Computed values

GGA-PBE run on In4LiPt (space group I422, No. 97) finished: volume per atom = 21 Å³/atom
r2SCAN+U run on Cr9Li5Mo2O19 (space group P1, No. 1) finished: volume per atom = 10 Å³/atom
r²SCAN run on OsSi (space group Pm-3m, No. 221) finished: volume per atom = 13 Å³/atom [observed: OsSi (P213): volume = 13.22 Å³/atom (diffraction)]
r²SCAN run on NOP (space group Cc, No. 9) finished: volume per atom = 12 Å³/atom
r²SCAN run on BeNi3V2 (space group P6_3/mmc, No. 194) finished: volume per atom = 11 Å³/atom
r²SCAN run on AlCoFeIr (space group P4mm, No. 99) finished: volume per atom = 13 Å³/atom
optB86b-vdW run on BrHSeSr (space group C2/m, No. 12) finished: volume per atom = 29 Å³/atom
rev-vdW-DF2 run on Pt3Br2Cl4 (space group Immm) finished: volume per atom = 25 Å³/atom
r2SCAN+U run on AlCrMgO4 spinel (space group Imma, No. 74) finished: volume per atom = 10 Å³/atom
r2SCAN+rVV10 run on RhTe8 (space group R-3) finished: volume per atom = 31 Å³/atom
r2SCAN+rVV10 run on Br6Ti2V (space group Pnn2, No. 34) finished: volume per atom = 25 Å³/atom
r²SCAN run on Tl2BiF5 (space group P21/m) finished: volume per atom = 19 Å³/atom
r2SCAN+U+rVV10 run on CsCl-type ClRb finished: volume per atom = 29 Å³/atom [observed: ClRb (Fm-3m): volume = 35.60 Å³/atom (diffraction)]
r2SCAN+rVV10 run on BaI3In (space group R3c, No. 161) finished: volume per atom = 49 Å³/atom
GGA-PBE run on CaLu2MgO5 (space group Cmcm) finished: volume per atom = 13 Å³/atom
r²SCAN run on Y3CI3 (space group P-31m) finished: volume per atom = 31 Å³/atom
GGA-PBE run on scheelite-type BaO4W finished: volume per atom = 17 Å³/atom
r²SCAN run on Sb2Se3 (space group I-43d) finished: volume per atom = 36 Å³/atom [observed: Sb2Se3 (Pnma): volume = 26.92 Å³/atom (diffraction)]
GGA-PBE run on Ni2Sc (space group Fd-3m, No. 227) finished: volume per atom = 14 Å³/atom [observed: volume = 13.72 Å³/atom (diffraction)]
HSE06 run on MgO4S (space group I-4, No. 82) finished: volume per atom = 18 Å³/atom [observed: MgO4S (Pnma): volume = 11.30 Å³/atom (4 K, diffraction)]
GGA-PBE run on Au2BiNd2 (space group P4/mbm, No. 127) finished: volume per atom = 27 Å³/atom
r²SCAN run on BaF2 (space group P4/nmm, No. 129) finished: volume per atom = 18 Å³/atom [observed: BaF2 (Fm-3m): volume = 19.86 Å³/atom (diffraction)]
r2SCANh run on BeAl2S4 (space group Pnma) finished: volume per atom = 19 Å³/atom
HSEsol run on AsP3 (space group R3m, No. 160) finished: volume per atom = 27 Å³/atom